Computed values

| Compound | Symmetry | Case | Method | Remark | Calculated band gap [eV] | measured |
|---|---|---|---|---|---|---|
| NbInPb2O6 | Amm2 | under biaxial strain of +2% in the (100) plane | HSE06 | - | 3.80 | - |
| In3GaSc2N6 | Cm | under biaxial strain of -3% in the (100) plane | LAK | - | 2.20 | - |
| ferroelectric TaLiO3 | R3c | - | HSE06@PBE | - | 5.64 | band gap = 4.6 eV |
| TiSi2TaC4 | P3m1 | +1.5% axial strain in the [0001] direction | PBE | - | 0.00 | - |
| Ge3N4 | P31c | - | PBEsol | - | 2.24 | - |
| Li5TaO5 | C2/m | - | PBEsol | doubtful | 3.75 | - |
| hcp La | - | -2.4% axial strain in the [11-20] direction | LDA | - | 0.00 | unstrained La (fcc, Fm-3m): band gap = 0 eV (a metal, no gap) |
| SiGe5N8 | Pm | -0.8% biaxial strain in the (001) plane | rSCAN | - | 3.17 | - |
| ordered K0.5Na0.5GaTe2 | I422 | +1% axial strain in the [110] direction | HSE06 | - | 1.09 | - |
| ordered Ba0.5Sr0.5HfO3 | Cmmm | - | HSE06 | - | 5.14 | - |
| C15 Laves phase Pd2Ba | Fd-3m | under biaxial strain of +1.6% in the (001) plane | PBE+rVV10L | - | 0.00 | - |
| orthorhombic ZnSiN2 | Pna21 | +3% uniaxial strain along [010] | PBE | - | 3.01 | - |
| Zr3GeO8 | I-42m | - | GLLB-SC | - | 7.15 | - |
| CuNi2Co | P4mm | under biaxial strain of -1% in the (001) plane | LDA | - | 0.00 | - |
| alpha-AlF3 | R-3c | - | PBEsol | - | 7.46 | band gap = 11.0 eV (approximate value) |
| GaAlO3 | R3c | +1% strain along [0001], no Poisson relaxation | LDA | - | 4.08 | GaAlO3 (alloy, R-3c): band gap = 6.45 eV (film, XPS energy-loss onset) |